DFT results

rev-vdW-DF2 predicts that trigonal ordered W0.5Mo0.5Se0.25Te1.75 [P3m1, no. 156] (+1% uniaxial deformation along [1-100]) has a calculated bandgap energy of 0.39 eV. DD-r²SCANH+SOC gives orthorhombic La3TiO4Cl5 [Pnma, no. 62] a calculated bandgap energy of 5.94 eV. OFR2 predicts that rhombohedral rubidium tantalum fluoride (RbTaF6) [R-3m, no. 166] has a calculated bandgap energy of 6.49 eV. LAK predicts that CoV [Pm-3m] has a calculated bandgap energy of 0.00 eV. HSE06 gives orthorhombic silver cadmium gallium sulfide (AgCd2GaS4) [Pmn21, no. 31] (-3.6% uniaxial deformation along [001]) a calculated bandgap energy of 2.35 eV. Experimentally, unstrained AgCd2GaS4 (orthorhombic, Pmn21) has an optical gap of 2.15 eV (300 K). HSE12s gives Ca3CuN2O [P4/mmm] (+1% uniaxial strain along [001]) a calculated bandgap energy of 0.00 eV. WC predicts that rhombohedral thallium indium iodide (TlIn4I5) [R-3m, no. 166] has a calculated bandgap energy of 1.00 eV. HSE06 gives rhombohedral LiNCO [R3m, no. 160] a calculated bandgap energy of 6.20 eV. HSE06 gives tetragonal intermetallic Ti2RuNiBi2 [I-42d, no. 122] a calculated bandgap energy of 0.67 eV. HSE06 gives orthorhombic iron silicide (FeSi2) [Cmce, no. 64] (ε_biax = +3% in the (100) plane, all other strains zero) a calculated bandgap energy of 1.50 eV. When unstrained FeSi2 (beta (orthorhombic), Cmce) is measured, the band gap is 0.81 eV (single crystal, 4 K, optical transmission). sX-LDA predicts that Ag3PO4 [P-43n] (+1.6% uniaxial strain along [001], other dimensions held) has a calculated bandgap energy of 1.83 eV. MN15-L gives tetragonal TiIr a calculated bandgap energy of 0.00 eV. Measurements on TiIr (phase not stated) find a band gap of 0 eV (a metal, no gap). HSE06 gives Ga3NAs2 [I-4m2] (+1.6% biaxial strain in the (001) plane) a calculated bandgap energy of 0.38 eV. r²SCAN predicts that Ba2LaTaO6 [R-3] (remark: doubtful: the cells may differ in a second way, such as a distortion that only some of them made, so their differences needn't come from the stated change) has a calculated bandgap energy of 4.19 eV. LAK predicts that triclinic intermetallic CoNiAl12 [P-1, no. 2] (-1.2% uniaxial deformation along [001]) has a calculated bandgap energy of 0.00 eV. HISS predicts that cubic perovskite NaNbO3 has a calculated bandgap energy of 3.67 eV. Experimentally, NaNbO3 (Pm-3m) has an optical gap of 3.29 eV (cubic, powder, polymerised gel synthesis, UV-visible absorption). LAK gives tetragonal magnesium manganese copper nitride (MgMnCu2N) [P4/mmm, no. 123] (remark: not the ground state) a calculated bandgap energy of 0.00 eV. TM gives monoclinic Ag6Ge2O7 [P21, no. 4] (uniaxially strained by +2% along [001], zero transverse strain) a calculated bandgap energy of 0.00 eV. PBEsol gives tetragonal Cs2ReF2I4 [I4/mmm, no. 139] a calculated bandgap energy of 0.16 eV. rMS-RPBEl predicts that tetragonal platinum sulfide (Pt4S) [P-421c, no. 114] has a calculated bandgap energy of 0.00 eV. GW (G0W0 from PBE) gives monoclinic barium palladium sulfide (BaPd2S4) [P21/m, no. 11] a calculated bandgap energy of 1.59 eV. PBEsol+DMFT predicts that tetragonal intermetallic Mn4NiAl5 [P4/mmm, no. 123] (+1% biaxial strain parallel to (100)) has a calculated bandgap energy of 0.00 eV. r²SCAN predicts that rhombohedral ruthenium cobalt nickel silicide (RuCo2Ni2Si10) [R3m, no. 160] (-3.6% biaxial strain parallel to (0001)) has a calculated bandgap energy of 0.00 eV. HSE06+D3 gives monoclinic C2H8BrN [C2/m, no. 12] (at the lattice parameters of C2H8IN) a calculated bandgap energy of 5.87 eV. HSE12s gives TlI-type SnS (+2% biaxial strain parallel to (001)) a calculated bandgap energy of 0.64 eV. Experiment gives unstrained SnS (orthorhombic (GeS-type, Pnma)) a band gap of 1.09 eV (single crystal, 300 K, optical absorption). WC gives orthorhombic magnesium iron oxide (Mg2FeO4) [Cmmm, no. 65] (parallel magnetic moments) a calculated bandgap energy of 0.00 eV. vdW-DF2 predicts that tetragonal cesium indium hydride (Cs2InH5) [P4/mmm, no. 123] has a calculated bandgap energy of 1.48 eV. r²SCANh predicts that tetragonal barium manganese arsenide (BaMnAs2) [I4/mmm, no. 139] (under 1.5 GPa) has a calculated bandgap energy of 0.00 eV. HISS+SOC predicts that W5TiN6 [P3m1] has a calculated bandgap energy of 0.00 eV. RS-DDH gives CuAlC4N4 [P-43m] a calculated bandgap energy of 6.01 eV. PBEsol predicts that monoclinic zirconium vanadium telluride (ZrV2Te4) [C2/m, no. 12] (at the lattice parameters of TiV2Te4) has a calculated bandgap energy of 0.00 eV. HLE17 predicts that Cs4Ca4AsPSb2 [Ama2] has a calculated bandgap energy of 2.29 eV.